formula & symmetry & system & functional & remark & result & observed \\
\hline
boron phosphide (BP) & - & (110) slab, approximately 10 Å thick, with As on the outermost P sites & HSE06@PBE & - & calculated minimum direct band gap 2.452 eV & - \\
BaHfZn$_2$ & P4/mmm, tetragonal & (110) facet, 5.0 Å thick film & DFT (PBE) & - & surface energy 0.68 J/m2 & - \\
MoAlB MAB phase & - & neutral Al-site vacancy ($\mathrm{V_{Al}}$), 30-atom supercell, referenced to the pure elements & PET-OMAD-S (machine-learned potential) & - & formation energy 1.31 eV & - \\
zinc-blende ZnTe & - & (110) facet, 4.4 Å thick film & PET-MAD-S 1.6 (machine-learned potential) & - & surface energy 0.30 J/m2 & surface energy = 0.56 J/m² ((110) face, fracture energy, fracture experiments) \\
WMoS$_3$Se & Cm, monoclinic & two-dimensional structure, 1 ML & DFT (PBEsol) & - & calculated electronic band gap 1.78 eV & - \\
B$_2$NP & Cm, monoclinic & neutral B-site vacancy ($\mathrm{V_{B}}$) (site 2 of 6), 24-atom host supercell & DFT-LDA & - & calculated HOMO-LUMO energy gap ΔE$_{HL}$ 0.000 eV & - \\
LaCrGe$_3$ & P6$_3$/mmc, hexagonal & - & optB88-vdW & - & magnetic moment per atom 0.24 μB/atom & saturation moment per atom = 0.25 μB (hexagonal) \\
alpha-silver(II) fluoride & - & two-dimensional structure, 2 layers thick & PBE+rVV10L & - & density of states N(E) averaged over approximately E$_F$ ± 0.2 eV 0.628 states/eV per atom & - \\
indium monotelluride (InTe) & - & neutral Te-site vacancy ($\mathrm{V_{Te}}$) in a sheet, 36-atom simulation cell, Te-rich chemical potentials & DFT (PBEsol) & - & formation energy 1.98 eV & - \\
BiTaSe4 & Cm & sheet, 2 layers & DFT-LDA & - & calculated electronic band gap 0.00 eV & - \\
In$_3$P$_2$Sb & P3m1, trigonal & substitutional Ge impurity at the Sb site ($\mathrm{Ge_{Sb}}$), substituted fraction x = 1/4 & DFT-LDA & doubtful: the moment doesn't fit the electron count, so bands are partly filled on this k-mesh & calculated HOMO-LUMO energy gap ΔE$_{HL}$ 0.000 eV & - \\
WMo$_3$Te$_8$ & P$\bar{6}$m2, hexagonal & neutral Te-site vacancy ($\mathrm{V_{Te}}$) (site 1 of 4), 36-atom supercell, referenced to the pure elements & DFT-LDA & doubtful: it includes the strain energy of another functional's geometry & formation energy 2.50 eV & - \\
Ga4Te2SeS & P3m1 & Zn substituting for Ga (site 4 of 4), 1 in 16 & SevenNet-l3i5+D3(BJ) (machine-learned potential) & - & substitution energy E$_{sub}$ 0.46 eV & - \\
corundum-type indium(III) oxide & R$\bar{3}$c, rhombohedral & - & RPBE & doubtful: it includes the strain energy of another functional's geometry & formation enthalpy -1.39 eV/atom & formation enthalpy = -925.92 kJ/mol (α, 298 K) \\
Hf$_2$ZrTiO$_8$ & Pmm2, orthorhombic & neutral Hf-site vacancy ($\mathrm{V_{Hf}}$) (site 1 of 2), 24-atom supercell, referenced to the pure elements & DFT (PBE) & - & formation energy 17.70 eV & - \\
SrAgSeF & P4/nmm & - & DFT (PBE) & - & C$_{13}$ 38.73 GPa; C$_{33}$ 65.04 GPa; C$_{44}$ 27.17 GPa; ν$_{VRH}$ 0.294 & - \\
ScTaReZn & F$\bar{4}$3m, cubic & neutral Sc-on-Re antisite ($\mathrm{Sc_{Re}}$), 32-atom host supercell & DFT (PBEsol) & - & average nearest-neighbor outward relaxation at the defect site 0.099 Å; maximum host-atom displacement 0.136 Å & - \\
6H-zinc sulphide & P6$_3$mc, hexagonal & (10$\bar{1}$0) facet, 11.1 Å thick film & CHGNet 0.3.0 (machine-learned potential) & - & surface energy 0.65 J/m2 & - \\
RbAu$_3$Se$_2$ & P$\bar{3}$m1, trigonal & substitutional Sb impurity at the Se site ($\mathrm{Sb_{Se}}$), doped with 25% antimony & PW91 & - & calculated maximum bandgap in the neighbourhood of the Fermi energy 0.654 eV; calculated HOMO-LUMO energy gap ΔE$_{HL}$ 0.000 eV & - \\
B11 TiCu & - & (001) facet, 17.5 Å thick film & DFT (PBE) & doubtful: it includes the strain energy of another functional's geometry & surface energy 2.50 J/m2 & - \\
Ge2SSe & P21/m & sheet, 2 layers & rev-vdW-DF2 & - & E$_{vac}$ − E$_{VBM}$ 4.84 eV & Ge2SSe (alloy, Pnma): ionisation energy = 5.6 eV (XPS) \\
Cu$_2$InAlS$_4$ & I$\bar{4}$, tetragonal & substitutional Co impurity at the Cu site ($\mathrm{Co_{Cu}}$) (site 1 of 2), substituted fraction x = 1/8 & DFT (PBE) & - & a-axis lattice constant 5.468 Å; c-axis lattice parameter 10.86 Å; mean distance between the dopant and its 4 nearest neighbours 2.267 Å; ΔV$_{atom}$/V$_{atom}$ -0.089 % & - \\
HfSSe & P$\bar{3}$m1, trigonal & - & PBE0@PBE & - & calculated maximum bandgap in the neighbourhood of the Fermi energy 1.812 eV; calculated HOMO-LUMO energy gap ΔE$_{HL}$ 1.812 eV & - \\
IrCu2Al3 & Cmmm & neutral Ir vacancy, 24-atom cell & WC & - & density of states N(E) averaged over approximately E$_F$ ± 0.4 eV 0.244 states/eV per atom & - \\